First-principles data

When a Co-for-Ni substitution (CoNi) (5-fold site) in La2 Ni3 Si4 Zn1 (C222, no. 21) (substituted fraction x = 1/9) is calculated with HSE06, the DOS within ~0.4 eV of EF is 0.326 states/eV per atom.
We ran rev-vdW-DF2 on a B-for-C substitution (BC) in Au1 C2 Hf4 S1 (P-6m2, no. 187) (substituted fraction x = 1/8) and found that its DOS within ~0.4 eV of EF is 0.433 states/eV per atom.
We ran PBEsol on a neutral interstitial H atom (H_i) in Ba1 Ga2 Ir1 (P6_3/mmc, no. 194) (supercell of 32 atoms) and found that its DOS within ~0.4 eV of EF is 0.665 states/eV per atom.
When a Re-for-Mo substitution (ReMo) in Mo2 S8 Ta1 Ti1 (P-6m2, no. 187) (substituted fraction x = 1/6) is calculated with EV93, the DOS within ~0.4 eV of EF is 0.435 states/eV per atom and the largest atomic spin magnetic moment is 0.005 Bohr magnetons.
When η-Mn3N2 is calculated with r²SCAN+rVV10, the DOS within ~0.4 eV of EF is 0.328 states/eV per atom and the largest atomic spin magnetic moment is 3.475 Bohr magnetons. When Mn3N2 (I4/mmm) is measured, the ordered moment is 3.4 μB (for Mn, 11 K, neutron powder diffraction).
When a neutral Li vacancy defect (VLi) in Ca1 Ge1 Li2 (Fm-3m, no. 225) (supercell of 64 atoms) is calculated with PBEsol, the DOS within ~0.4 eV of EF is 0.072 states/eV per atom.
We ran PBEsol on Ta substituting for Sc in Sc2SbSe (R-3m) (1 in 14) and found that its DOS within ~0.4 eV of EF is 0.426 states/eV per atom.
We ran HSE06 on a neutral N vacancy defect (VN) (next to 2 Cr, 1 Hf and 3 Zr) in Cr2 Hf1 N5 Zr2 (C2/m, no. 12) (supercell of 30 atoms) and found that its DOS within ~0.4 eV of EF is 0.198 states/eV per atom, its electron spin polarization in an energy window around EF is -0.24 %, its total spin moment per cell is 17.7 Bohr magnetons and its largest atomic spin magnetic moment is 2.962 Bohr magnetons.
We ran SOGGA11 on Zn substituting for Al in Ba2Al (I4/mmm) (1 in 9) (remark: doubtful: it relaxed to a cell whose proportions differ from the given one's by over 8%) and found that its DOS within ~0.4 eV of EF is 0.999 states/eV per atom.
When a Cu-for-Au substitution (CuAu) in Au1 Ga2 Pt1 (P-3m1, no. 164) (substituted fraction x = 1/9) is calculated with PBEsol, the DOS within ~0.4 eV of EF is 0.357 states/eV per atom.
When a Hf-for-Ti substitution (HfTi) (site 1 of 3) in Fe4 Ru1 Ti5 (P4/mmm, no. 123) (substituted fraction x = 1/20) is calculated with r²SCAN, the DOS within ~0.4 eV of EF is 0.323 states/eV per atom.
When a neutral interstitial Xe atom (Xe_i) in Ga1 Mg2 Ti1 (P4/mmm, no. 123) (supercell of 32 atoms) is calculated with MS-PBEl, the DOS within ~0.4 eV of EF is 0.578 states/eV per atom.
We ran vdW-DF-cx on a neutral Ge vacancy in PtNi3GeSi3 (R3) (32-atom cell) and found that its DOS within ~0.4 eV of EF is 0.364 states/eV per atom.
We ran BEEF-vdW on Ba1 Ga3 Si1 (I4mm, no. 107) and found that its DOS within ~0.4 eV of EF is 0.274 states/eV per atom.
We ran HSE06 on a La-for-Ca substitution (LaCa) (12-fold site) in B2 Ca3 Ge1 Pd9 (P-3, no. 147) (substituted fraction x = 1/9) and found that its DOS within ~0.4 eV of EF is 0.276 states/eV per atom.
When C4 Hf3 Si2 W3 (P3m1, no. 156) is calculated with MVS, the DOS within ~0.4 eV of EF is 0.384 states/eV per atom.
When a Ba-for-La substitution (BaLa) in Ir1 La1 (P6_3/mmc, no. 194) (substituted fraction x = 1/16) is calculated with BEEF-vdW, the DOS within ~0.4 eV of EF is 0.461 states/eV per atom.
We ran PBEsol on a Ga-for-In substitution (GaIn) (site 1 of 2) in B1 In1 P2 (P3m1, no. 156) (substituted fraction x = 1/8) and found that its DOS within ~0.4 eV of EF is 0.155 states/eV per atom.
We ran LDA on an I-for-S substitution (IS) (site 3 of 4) in Mo1 S2 Se2 Ti1 (Pm, no. 6) (25% I doping) and found that its DOS within ~0.4 eV of EF is 0.592 states/eV per atom.
When Pt2 Rh1 Zn4 (I4/mmm, no. 139) is calculated with vdW-DF-cx, the DOS within ~0.4 eV of EF is 0.276 states/eV per atom.
When Co1 F6 Ir1 (R-3, no. 148) is calculated with LDA, the DOS within ~0.4 eV of EF is 0.827 states/eV per atom, the electron spin polarization in an energy window around EF is -50.40 % and the largest atomic spin magnetic moment is 2.746 Bohr magnetons.
When a P-for-Te substitution (PTe) in Sc1 Se1 Te1 (Cmcm, no. 63) (25% P doping) is calculated with rMS-RPBEl, the DOS within ~0.4 eV of EF is 0.180 states/eV per atom.
We ran PBEsol on Mn substituting for Co in UCo2Ge2 (I4/mmm) (1 in 10) (remark: doubtful) and found that its DOS within ~0.4 eV of EF is 1.699 states/eV per atom, its electron spin polarization in an energy window around EF is 55.25 %, its total spin moment per cell is 11.52 Bohr magnetons and its largest atomic spin magnetic moment is 1.593 Bohr magnetons.
When a Sc-for-Mn substitution (ScMn) in B1 Mn1 (Cmcm, no. 63) (substituted fraction x = 1/12) is calculated with HSE06, the DOS within ~0.4 eV of EF is 0.318 states/eV per atom, the electron spin polarization in an energy window around EF is -15.79 %, the total spin moment per cell is 34.73 Bohr magnetons and the largest atomic spin magnetic moment is 3.498 Bohr magnetons.